Simulation summary

formula	space group	case	observed	functional	remark	cell volume per atom [Å³ per atom]
ordered In0.5Al0.5N	No. 156	1.5 GPa	-	PBE	-	13.1
As8Te9	No. 166	-	-	PBE+D3(BJ)	-	26.1
ordered Ta0.5Nb0.5C	No. 187	-	-	PBEsol	-	12.9
ZrO2	Fm-3m	at 16 GPa	ZrO2 (Fm-3m) at ambient pressure: volume = 10.99 Å³/atom (diffraction)	LAK	-	10.6
WCl6	Im-3m	-	WCl6 (R-3): volume = 25.50 Å³/atom (diffraction)	r²SCAN+rVV10	-	33.9
PtPb4C4Sn	P3m1	-	-	PBEsol	-	19.1
ordered Sc0.8In0.2N	No. 12	[100] axis strained uniaxially by -1%	-	PBEsol	-	11.4
KSe2Ti	No. 160	-3% isotropic strain within the (0001) plane	-	PET-OMat-S (machine-learned potential)	-	23.5
Zn5SSe2Te2	R3m	+2.4% uniaxial strain along [11-20]	-	PET-MAD-S 1.6 (machine-learned potential)	-	24.6
CuMnSb	No. 119	-	-	PBEsol	-	17.8
CN2Zr3	No. 164	-	-	PBEsol	-	12.1
NbO6Sr2Ti	No. 123	+1.6% isotropic strain within the (110) plane	-	PBEsol	-	12.7
AlCNi3	No. 221	[110] axis strained uniaxially by +1.5%	-	PBEsol	-	10.4
PbSe2Zn	No. 187	1.5 GPa	-	LDA	-	27.5
lanthanum orthoferrite	No. 74	-	LaFeO3 (Pnma): volume = 12.14 Å³/atom (275 K, diffraction)	PBE	doubtful	12.0
GeSi2O6	C2	+1.6% uniaxial strain along [001]	-	PBEsol	-	13.2
Mn2Ta Laves phase	-	-0.8% isotropic strain within the (0001) plane	unstrained Mn2Ta (P63/mmc): volume = 13.26 Å³/atom (diffraction)	PBEsol	-	12.6
NbO6Pb2Ti	No. 123	-	-	rev-vdW-DF2	-	13.2
WZ indium(III) phosphide	-	-	InP (F-43m): volume = 25.41 Å³/atom (diffraction)	PET-OMAD-S (machine-learned potential)	-	25.4
rutile hafnia	No. 136	-	HfO2 (P21/c): volume = 11.53 Å³/atom (diffraction)	LDA	-	12.1
ordered Sn0.5Si0.5O2	No. 31	+1.5% isotropic strain within the (100) plane	-	PBEsol	-	10.2
In2GaAlN4	P3m1	at 3 GPa	-	PBE	-	13.3
Ni6SbTe2	I4mm	-1% biaxial strain in the (110) plane	-	PET-MAD-S 1.6 (machine-learned potential)	-	15.1
GaMgO4Sc	No. 160	+0.8% isotropic strain within the (0001) plane	-	PET-OMAD-S (machine-learned potential)	-	11.3